[DFT (LDA)] Au (Fm-3m): density of states within about 0.2 eV of the Fermi level = 0.282 states/eV per atom, mean Fermi velocity = 13.43 10⁵ m/s, shear modulus (Hill average) = 26.58 GPa, Young's modulus (Hill average) = 76.23 GPa, elastic constant C11 = 212.7 GPa, elastic constant C12 = 183.4 GPa; vs experiment: shear modulus 27 GPa, Young's modulus 78 GPa (293 K), C11 186 GPa (fcc, single crystal, 298 K), C12 163.1 GPa (fcc, 300 K)
[DFT (LDA)] TaNb2CN2 (P-6m2): density of states within about 0.2 eV of the Fermi level = 0.403 states/eV per atom
[DFT-PBE] NbSiC2 (#160): density of states within about 0.2 eV of the Fermi level = 0.462 states/eV per atom, mean Fermi velocity = 3.360 10⁵ m/s
[DFT (LDA)] Ru2YSi2 (#139), on the lattice of LaRu2Si2: density of states within about 0.2 eV of the Fermi level = 0.514 states/eV per atom
[WC] Pt2Mo (#71): density of states within about 0.2 eV of the Fermi level = 0.622 states/eV per atom, mean Fermi velocity = 5.262 10⁵ m/s
[DFT-PBE] Sr2N (R-3m): density of states within about 0.2 eV of the Fermi level = 0.332 states/eV per atom, mean Fermi velocity = 4.561 10⁵ m/s, shear modulus (Hill average) = 10.55 GPa, Young's modulus (Hill average) = 27.86 GPa, elastic constant C11 = 71.24 GPa, elastic constant C12 = 22.17 GPa
[DFT (r2SCAN)] Ti2MoCN2 (I4/mmm): density of states within about 0.2 eV of the Fermi level = 0.395 states/eV per atom, shear modulus (Hill average) = 187.8 GPa, Young's modulus (Hill average) = 468.5 GPa, elastic constant C11 = 590.7 GPa, elastic constant C12 = 240.2 GPa, elastic constant C13 = 130.4 GPa
[DFT (r2SCAN)] AlB2-type HfB2: density of states within about 0.2 eV of the Fermi level = 0.097 states/eV per atom, Drude plasma energy (mean over directions) = 4.810 eV, Drude plasma energy (in the basal plane) = 4.891 eV, Drude plasma energy (along c) = 4.642 eV, resistivity times mean free path, ρλ (mean over directions) = 22.00 10⁻¹⁶ Ω m², resistivity times mean free path, ρλ (in the basal plane) = 21.20 10⁻¹⁶ Ω m²